DFT results

| Crystal | Space group | Case | Method | Remark | ω_max(Γ) [cm⁻¹] | observed |
|---|---|---|---|---|---|---|
| Cs2AgRhF6 | Fm-3m | - | r2SCAN meta-GGA | without LO-TO splitting | 491 | - |
| ZnLiNaSiSe₄ | Pc, No. 7 | - | r2SCAN meta-GGA | without LO-TO splitting | 433 | - |
| PtCo2Pd | P4mm | on the lattice of FeCo2Pd | PET-OMat-S (machine-learned potential) | without LO-TO splitting | 293 | - |
| ZrHfN₂O | I4mm, No. 107 | - | DFT (PBEsol) | without LO-TO splitting | 781 | - |
| AlSr₂BaO | P4/mmm, No. 123 | - | HSE06 hybrid DFT | without LO-TO splitting | 214 | - |
| Zn₂CdSe₂Te | P3m1, No. 156 | - | PET-OMat-S (machine-learned potential) | without LO-TO splitting | 204 | - |
| InN | F-43m | -3% biaxial strain in the (110) plane | vdW-DF3-opt1 | without LO-TO splitting | 476 | InN (F-43m): highest zone-centre phonon 457 cm⁻¹ (film, Raman scattering) |
| Zn6S3Se2Te | P3m1 | - | SevenNet-l3i5+D3(BJ) (machine-learned potential) | without LO-TO splitting | 315 | - |